CuPd5In2SnSb (space group Pm, no. 6)
functional: MACE-MPA-0 (machine-learned potential)
modulus of rigidity (Hill average): 23.66 GPa
E_Hill: 65.41 GPa
max. Γ phonon freq. (computed cell): 216.9 cm^-1
νH: 0.383
longitudinal wave velocity of the polycrystalline aggregate: 3.680 km/s
polycrystalline transverse sound velocity: 1.605 km/s

Sr2Pt3AgSn4 (space group P-4m2, no. 115), Pd_Pt center (4-fold site), 1 in 12
functional: SOGGA11
remark: doubtful: it includes the strain energy of another functional's geometry
substitution energy E_sub: 0.0 eV

LaY4Se5 (space group R-3m)
functional: v2-sregTM
DOS near EF (about ±0.4 eV): 0.508 states/eV per atom

MoCr4(100) slab (space group I4/m, no. 87), 9.7 Å film
functional: DFT (LDA)
DOS near EF (about ±0.2 eV): 1.019 states/eV per atom

Ir2RhGa4 (space group I4/mmm, no. 139), H_i^{0} center, 28-atom cell
functional: DFT (r2SCAN)
DOS near EF (about ±0.4 eV): 0.393 states/eV per atom

Sc2PtPdGa4 (space group Amm2), (010) surface, 8.4 Å film
functional: DFT (r2SCAN)
work function φ: 4.4 eV

Ir2Pt(100) slab (space group I4/mmm, no. 139), 8.2 Å film
functional: MS-B86bl
DOS near EF (about ±0.2 eV): 1.288 states/eV per atom

V2WSi6 (space group C222), (001) surface, 12.7 Å film
functional: HISS
DOS near EF (about ±0.2 eV): 0.115 states/eV per atom
spin polarization around the Fermi energy: -99.28 %
largest single-site spin moment (m_max): 2.354 μ_B

Ta5VPt2 (space group P-4m2)
functional: DFT-PBEsol
calculated density: 16.98 g/cm3
avg. NN distance rNN: 2.609 Å
unit-cell parameter a: 5.112 Å
cell parameter along the c axis: 5.037 Å
average distance from V to its 14 nearest neighbors: 2.954 Å
average distance from Ta to its 14 nearest neighbors: 2.956 Å

La3RhPt2Sn3 (space group P-62m), (10-10) surface, 6.6 Å film
functional: DFT (r2SCAN)
avg. NN distance rNN: 2.876 Å
slab thickness between the outermost nuclei: 5.173 Å
minimum nearest-neighbour distance: 2.689 Å

Mg2InBi (space group P4/mmm, no. 123), Si_Bi center, 1 in 8
functional: DFT-PBEsol
DOS near EF (about ±0.4 eV): 0.384 states/eV per atom

MgPd7Te2 (space group I4/mmm, no. 139), Pd_i^{0} center, 30-atom cell
functional: r2SCAN+rVV10
DOS near EF (about ±0.4 eV): 0.446 states/eV per atom

stannite-type Cu2HgSiTe4, Sb_Te center, 1 in 16
functional: DFT (LDA)
computed E_LUMO − E_HOMO: 0.000 eV

In4GaP3Sb2 (space group Imm2, no. 44)
functional: PET-MAD-S 1.6 (machine-learned potential)
volume per atom: 28 Å^3/atom

Mg5PdIn (space group P4/mmm, no. 123), Hg_In center, 1 in 4
functional: DFT-PBEsol
DOS near EF (about ±0.4 eV): 0.365 states/eV per atom

Ba5V5O14 (space group P-3m1), S substituting for V (site 2 of 3), 1 in 5
functional: DFT (r2SCAN)
remark: doubtful
substitution energy E_sub: 6.1 eV

TiTaSb (space group I4/mmm), (001) surface, 14.3 Å film
functional: vdW-DF-cx
remark: doubtful: it includes the strain energy of another functional's geometry
surface formation energy: 1.0 J/m^2

Co7Cu (space group Fm-3m), Zn substituting for Cu, 1 in 4
functional: DFT-PBEsol
unit-cell parameter a: 6.962 Å
avg. dopant–NN distance (12 neighbors): 2.480 Å
ΔV/V (per-atom volumes): 0.307 %

Ti3Ni4 (space group R-3, no. 148)
functional: DFT (LDA)
DOS near EF (about ±0.4 eV): 0.937 states/eV per atom

ScNbO4 (space group Pnc2, no. 30)
functional: DFT-PBEsol
volume per atom: 12 Å^3/atom

Ta5Nb6Pd(001) slab (space group Immm, no. 71), 6.9 Å film
functional: DFT-PBEsol
surface formation energy: 2.8 J/m^2

palmierite-type Ba3V2O8, Ge_V center, 1 in 8
functional: hybrid DFT (HSE06)
computed largest gap near EF: 4.133 eV
total magnetization of the cell: 1 μ_B
largest single-site spin moment (m_max): 0.634 μ_B
lab value: undoped Ba3V2O8 (R-3m): band gap = 3.8 eV (powder, diffuse reflectance)

Al6C3N2 (space group R-3m, no. 166), Mo_Al center (next to 3 C), 1 in 18
functional: DFT (r2SCAN)
remark: doubtful
substitution energy E_sub: 3.0 eV

MgLaSn (space group P63/mmc), neutral C interstitial, 36-atom cell, from the pure elements
functional: PET-OMAD-S (machine-learned potential)
remark: doubtful: it relaxed to a cell whose proportions differ from the given one's by over 8%
E_form: 1.6 eV